DFT results

crystal; space group; system; theory; remark; result; experiment
SeZn; -; at 1.5 GPa; GGA-PBEsol; -; directional harmonic mean hole mass ⟨1/m_h*⟩⁻¹ 0.225 m₀; SeZn (F-43m) at ambient pressure: hole mass 0.6 m_e (density-of-states)
rock-salt CaS; No. 225; -; SCAN; -; directional harmonic mean hole mass ⟨1/m_h*⟩⁻¹ 0.522 m₀; -
Al3AsP2; No. 119; -; GGA-PBEsol; -; "directional harmonic mean hole mass ⟨1/m_h*⟩⁻¹ 0.306 m₀; G_Hill 43.62 GPa; modulus of elasticity (Hill average) 111.1 GPa; C11 149.2 GPa; C12 34.78 GPa"; -
TeZn; -; -1.2% (001) biaxial strain; LAK; -; "directional harmonic mean hole mass ⟨1/m_h*⟩⁻¹ 0.237 m₀; total energy per atom referenced to zero strain 3.010 meV atom⁻¹; average in-plane normal stress (+ tensile, − compressive) -1.213 GPa"; unstrained TeZn (zincblende, F-43m): hole mass 0.65 m_e
ordered AlAs0.75P0.25; No. 215; -; WC; -; directional harmonic mean hole mass ⟨1/m_h*⟩⁻¹ 0.257 m₀; -
antifluorite Na2S; -; -; r²SCAN; doubtful; directional harmonic mean hole mass ⟨1/m_h*⟩⁻¹ 1.105 m₀; -
MgO; -; +1.6% uniaxial deformation along [001]; LAK; -; "directional harmonic mean hole mass ⟨1/m_h*⟩⁻¹ 0.914 m₀; total energy per atom referenced to zero strain 1.729 meV atom⁻¹; uniaxial tensile stress (negative in compression) 3.879 GPa"; -
cubic BAs; F-43m; +2.4% biaxial strain in the (001) plane; DFT-LDA; -; directional harmonic mean hole mass ⟨1/m_h*⟩⁻¹ 0.217 m₀; -
half-Heusler HfPtGe; F-43m; +1.6% uniaxial strain along [001]; r²SCAN; -; "directional harmonic mean hole mass ⟨1/m_h*⟩⁻¹ 0.301 m₀; total energy per atom referenced to zero strain 1.979 meV atom⁻¹; uniaxial tensile stress (negative in compression) 2.069 GPa"; -
BeHgS2; R3m; +3.6% uniaxial strain along [0001], other dimensions held; GGA-PBE; -; directional harmonic mean hole mass ⟨1/m_h*⟩⁻¹ 0.317 m₀; -
TlCl; Fm-3m; -; r²SCAN; -; directional harmonic mean hole mass ⟨1/m_h*⟩⁻¹ 0.477 m₀; TlCl (CsCl structure, Pm-3m): hole mass 0.58 m_e (along parallel, polaron mass, X point)
ScYGaN3; P3m1; -; GGA-PBEsol; -; "directional harmonic mean hole mass ⟨1/m_h*⟩⁻¹ 0.611 m₀; G_Hill 80.43 GPa; modulus of elasticity (Hill average) 212.1 GPa; C11 347.1 GPa; C12 140.1 GPa"; -
B2NP; No. 38; -; r2SCAN+rVV10; -; directional harmonic mean hole mass ⟨1/m_h*⟩⁻¹ 0.264 m₀; -
F6NaSb; No. 225; +1.5% uniaxial deformation along [111]; DFT-LDA; doubtful; directional harmonic mean hole mass ⟨1/m_h*⟩⁻¹ 4.229 m₀; -
SeSr; No. 225; in the unit cell of CaSe; WC; -; directional harmonic mean hole mass ⟨1/m_h*⟩⁻¹ 0.361 m₀; -
rock-salt CaSe; Fm-3m; -; DFT-LDA; -; directional harmonic mean hole mass ⟨1/m_h*⟩⁻¹ 0.370 m₀; -
ordered In0.5Al0.5P0.5As0.5; No. 25; -1.5% (001) biaxial strain; WC; -; directional harmonic mean hole mass ⟨1/m_h*⟩⁻¹ 0.178 m₀; -
AlAs; -; -; PBE+D3; -; directional harmonic mean hole mass ⟨1/m_h*⟩⁻¹ 0.234 m₀; -
Hf3O8Sn; No. 71; -; r2SCAN+rVV10; -; directional harmonic mean hole mass ⟨1/m_h*⟩⁻¹ 1.811 m₀; -
AsB4PSb2; No. 121; -; WC; -; directional harmonic mean hole mass ⟨1/m_h*⟩⁻¹ 0.236 m₀; -
wurtzite SZn; -; at 10 GPa; mBJ; -; directional harmonic mean hole mass ⟨1/m_h*⟩⁻¹ 0.630 m₀; SZn (P63mc) at ambient pressure: hole mass 0.49 m_e (in the basal plane, top)
Li4HCl3; Pm-3m; -; GGA-PBE; -; "directional harmonic mean hole mass ⟨1/m_h*⟩⁻¹ 1.623 m₀; G_Hill 22.02 GPa; modulus of elasticity (Hill average) 53.56 GPa; ω_max(Γ) of the simulation cell 519.4 cm-1; Poisson's ratio ν_H in the Hill approximation 0.216; speed of sound (longitudinal, polycrystalline) 5.822 km s⁻¹"; -
CaZn2P2; P-3m1; -3% uniaxial strain along [0001]; BLYP; -; "directional harmonic mean hole mass ⟨1/m_h*⟩⁻¹ 0.262 m₀; total energy per atom referenced to zero strain 6.447 meV atom⁻¹; uniaxial tensile stress (negative in compression) -3.283 GPa"; -
B1 IRb; -; -; rev-vdW-DF2; -; directional harmonic mean hole mass ⟨1/m_h*⟩⁻¹ 0.975 m₀; -